Simulation summary

* Ga2 Ge1 Ni1 O6 (C2/c): r2SCAN+U single-crystal elastic constant C44 103 GPa, single-crystal elastic constant C55 76.2 GPa, single-crystal elastic constant C66 53.3 GPa, single-crystal elastic constant C15 8.2 GPa, single-crystal elastic constant C25 28.2 GPa, single-crystal elastic constant C35 -20.0 GPa
* Ga1 Mo1 O6 Sr2 (P2$_1$/c): r2SCAN+U nearest-neighbour bond length d(Mo–O) 1.91 Å, nearest-neighbour bond length d(Ga–O) 1.94 Å, nearest-neighbour bond length d(Sr–O) 2.56 Å
* Ag1 In3 Sr6 (P2$_1$/m): r²SCAN N(E$_F$) 0.37 per eV per atom
* KCeCoS3 (Cmcm): r²SCAN average volume per atom 25.2 A^3/atom
* Al5 Ir4 Pd1 (P4/mmm): r²SCAN absorption cross section per unit volume of a small sphere in water from 400 to 700 nm 20 μm²/μm³, absorption cross section per unit volume of a small sphere in water from 700 to 1350 nm 5.6 μm²/μm³
* Ba2 Np1 O6 Zn1 (Fm$\bar{3}$m): r²SCAN abs(m$_{spin}$) on Np (SOC) 0.95 μB
* Bi1 Cs4 H1 (C2/c): r2SCAN+rVV10 Cs 5p PDOS per atom integrated over occupied states 6.0, barycentre of the filled part of the Cs 5p band referenced to the valence band edge E$_v$ -10.13 eV, Bi 6s PDOS per atom integrated over occupied states 1.8, barycentre of the filled part of the Bi 6s band referenced to the valence band edge E$_v$ -8.89 eV, Bi 6p PDOS per atom integrated over occupied states 4.7, barycentre of the filled part of the Bi 6p band referenced to the valence band edge E$_v$ -0.38 eV
* Hf2 Pt4 Zn3 (C2/m): r²SCAN plasma frequency 4.08 eV, rms Fermi velocity ⟨v_F²⟩^(1/2) 6.04 ×10⁵ m/s, product of resistivity and mean free path 19.0 ×10⁻¹⁶ Ω m², smallest intraband plasma frequency 2.81 eV, highest plasma frequency ω$_p$ in any direction 5.09 eV, ρλ product along the best axis 12.5 ×10⁻¹⁶ Ω m²
* La2 Ni3 (Cmcm): r²SCAN average volume per atom 20.6 A^3/atom [measured: La2 Ni3 (Cmce): volume 19.68 Å³/atom (diffraction)]
* YGaGe (P3m1): r²SCAN imaginary dielectric function ε$_2$ (interband only) at 0.5 eV 67, imaginary dielectric function ε$_2$ (interband only) at 0.75 eV 49, imaginary dielectric function ε$_2$ (interband only) at 1 eV 35, imaginary dielectric function ε$_2$ (interband only) at 1.25 eV 27, imaginary dielectric function ε$_2$ (interband only) at 1.5 eV 23, imaginary dielectric function ε$_2$ (interband only) at 2 eV 18
* Co2 Mn1 Ru1 (P4/mmm): r²SCAN imaginary dielectric function ε$_2$ (interband only) at 0.5 eV 42, imaginary dielectric function ε$_2$ (interband only) at 0.75 eV 43, imaginary dielectric function ε$_2$ (interband only) at 1 eV 41, imaginary dielectric function ε$_2$ (interband only) at 1.25 eV 42, imaginary dielectric function ε$_2$ (interband only) at 1.5 eV 46, imaginary dielectric function ε$_2$ (interband only) at 2 eV 50
* Mg1 Ru5 Ta4 (P4/mmm): r²SCAN Re(ε) at 633 nm 14, dielectric loss factor ε″ at 633 nm wavelength 19